First-principles data

In2GaAlO6 in Cm, +3% biaxial strain in the (001) plane; PBEsol; hole mass (harmonic mean over directions): 2.646 m_e; energy relative to the unstrained cell: 13.12 meV/atom; mean in-plane stress, positive in tension: 5.893 GPa
Fe$_{12}$HgMg$_{16}$ in Cm; PBE; magnetic moment: 0.43 μB per atom
CrRh3 in Pm-3m; PBEsol; density of states within about 0.2 eV of the Fermi level: 0.903 states/eV per atom; mean Fermi velocity: 4.848 10⁵ m/s; spin polarisation near the Fermi level: 39.62 %; largest spin moment on one atom: 1.620 μB
In6PAs5 in P3m1; HSE06; calculated smallest direct gap: 0.504 eV
Ge$_2$N$_8$Si$_3$Sn in Pm, +2.4% equibiaxial strain in (010); PBE; volume: 12.7 Å³ per atom
Sn3N2P2 in P21/m; LDA; formation energy: 0.19 eV per atom
Al$_2$Ga$_3$P$_5$ in R3m; PBEsol; volume: 20.3 Å³ per atom
CdCuO2 in P-4m2; PBEsol (remark: without LO-TO splitting); highest zone-center phonon: 565 cm⁻¹
B2 cobalt monoaluminide, -0.5% equibiaxial strain in (110); PET-MAD-S 1.6 (machine-learned potential); volume: 11.1 Å³ per atom
tetragonal BaO2 in I4/mmm, -1% uniaxial strain along [100]; PBEsol; volume: 16.0 Å³ per atom; vs experiment: unstrained BaO2 (I4/mmm): volume = 16.33 Å³/atom (diffraction)
manganese monotelluride in Fm-3m, +1% equibiaxial strain in (111); PBE (remark: not the ground state); volume: 25.3 Å³ per atom; vs experiment: unstrained MnTe (P63/mmc): volume = 25.20 Å³/atom (diffraction)
Br$_4$HgZn, two-dimensional (2D) nanosheet; PBEsol; lattice constant a: 3.856 Å; lattice constant b: 6.774 Å; mean distance to the nearest neighbour: 2.646 Å; height between the outermost atoms: 3.103 Å; shortest distance from Zn to its first shell of neighbours: 2.598 Å; longest distance from Zn to its first shell of neighbours: 2.642 Å
CdNiTi in P-62m; r²SCAN; formation energy: -0.07 eV per atom
HfO$_2$PbS in P4/mmm, 7.5 GPa; PBEsol; change in volume: -5.268 %
GeO$_8$Si$_3$ in P312; r²SCAN (remark: doubtful); hole mass (harmonic mean over directions): 2.119 m_e
hcp elemental magnesium; MACE-MPA-0 (machine-learned potential); volume: 22.8 Å³ per atom; vs experiment: volume = 23.24 Å³/atom (diffraction)
Al$_3$FeGaNi$_3$ in P4mm; PET-OMat-S (machine-learned potential); volume: 12.0 Å³ per atom
Si$_3$Sn in P-4m2; SevenNet-l3i5 (machine-learned potential) (remark: without LO-TO splitting); highest zone-center phonon: 433 cm⁻¹
Cd$_3$Mn$_2$Te$_5$ in R-3m, FM; PBE; magnetic moment: 0.94 μB per atom
Ag3TaSe2Te2 in Cmm2; PBE+SOC (remark: doubtful); electron effective mass: 1.04 electron masses
PbGe in P63/mmc, at 4.5 GPa; LDA; density of states at the Fermi level: 0.532 states/eV per atom
BaS in F-43m; PBEsol; density: 3.350 g/cm³; mean distance to the nearest neighbour: 3.010 Å; lattice constant a: 6.951 Å; shortest distance from Ba to another atom: 3.010 Å; vs experiment: BaS (Fm-3m): density = 4.25 g/cm³
W2CaBaO8 in #82, at 15 GPa; MACE-MPA-0 (machine-learned potential); volume: 13.4 Å³ per atom
TiCo6Ge6 in P6/mmm; PBEsol; formation energy: -0.38 eV per atom